Calculated properties

Formula & Space group & Case & Functional & Remark & Result & experiment \\
\hline
Fe7Ga3 & C2/m, #12 & (100) slab, 12.7 Å thin film & hybrid DFT (HSE06) & - & near-Fermi-level density of states (DOS, window half-width ≈ 0.2 eV) 0.397 states/eV per atom; spin polarization around the Fermi energy -30.68 %; largest on-site spin moment 3.220 Bohr magnetons & - \\
cinnabar-type mercury(II) selenide & - & - & rVV10 & - & theoretical largest gap near EF 0.616 eV; theoretical energy gap between occupied and unoccupied states 0.616 eV & HgSe (F-43m): band gap 0.0 eV (zero-gap material) \\
MgTi4Rh5 & P4/mmm, #123 & (110) slab, 8.8 Å thin film & DFT (PBEsol) & - & specific surface energy 1.80 J/m² & - \\
BeP2 (beryllium diphosphide) & C2/c, #15 & - & DFT (PBEsol) & - & theoretical largest gap near EF 0.723 eV; theoretical energy gap between occupied and unoccupied states 0.723 eV & - \\
BaCaPb & P4/nmm, #129 & (101) slab, 17.8 Å thin film & DFT (r2SCAN) & - & conduction band minimum below the vacuum level 3.74 eV & - \\
Ti4Hf2Ir4Co2Al3Ga & Fmm2, #42 & - & DFT (r2SCAN) & - & near-Fermi-level density of states (DOS, window half-width ≈ 0.4 eV) 0.660 states/eV per atom; E_mix (ref. Ti2HfIr2CoAl2 and Ti2HfIr2CoGa2, both P-4m2) 1.510 meV atom⁻¹ & - \\
CeNi2As2 & P4/nmm, #129 & (100) slab, 4.2 Å thin film & optPBE-vdW & - & near-Fermi-level density of states (DOS, window half-width ≈ 0.2 eV) 1.722 states/eV per atom & - \\
Li2CdSb & Fm-3m, #225 & (110) slab, 4.7 Å thin film & DFT (r2SCAN) & - & specific surface energy 0.46 J/m² & - \\
TaPt & P4/nmm, #129 & - & WC & doubtful: it includes the strain energy of another functional's geometry & ΔHf -0.62 eV/atom & - \\
Ga4PAs3 & P-4m2 & neutral Ga-on-As antisite (site 2 of 2), 32-atom cell & r2SCAN+D4 & - & theoretical largest gap near EF 0.704 eV; theoretical energy gap between occupied and unoccupied states 0.000 eV & Ga4PAs3 (alloy, F-43m): band gap 1.72 eV (film, photoluminescence) \\
Ca5ZnIn4 & P4/mmm, #123 & (110) slab, 8.0 Å thin film & hybrid DFT (HSE06) & doubtful: the cells may differ in a second way, such as a distortion that only some of them made, so their differences needn't come from the stated change & work function φ 3.46 eV & - \\
RuRh2Al3 & P4/mmm, #123 & Pb-on-Al substitution (PbAl) (8-fold site), 1-in-12 replacement & DFT (r2SCAN) & - & substitution energy 3.62 eV & - \\
La2YSb2 & P4/mbm, #127 & neutral C interstitial defect (C_i), 30-atom cell, chemical potentials of the pure elements & DFT (PBEsol) & - & E_f -0.26 eV & - \\
beta-divanadium pentoxide & - & Ir-on-vanadium substitution (Ir_V) (4-fold site), 1-in-8 replacement & HISS & - & theoretical largest gap near EF 2.120 eV; theoretical energy gap between occupied and unoccupied states 2.120 eV; total spin moment per cell 2 Bohr magnetons; largest on-site spin moment 0.893 Bohr magnetons & V2O5 (Pmmn): band gap 2.17 eV (n-type, bulk oxide) \\
Zr3TiN4 & P-1, #2 & neutral Ti-site vacancy (VTi), 32-atom cell, chemical potentials of the pure elements & DFT (PBEsol) & doubtful: it relaxed to a cell whose proportions differ from the given one's by over 8% & E_f 3.18 eV & - \\
YRh2B2C & I4/mmm, #139 & (100) slab, 3.7 Å thin film & rev-vdW-DF2 & doubtful: it includes the strain energy of another functional's geometry & specific surface energy 2.12 J/m² & - \\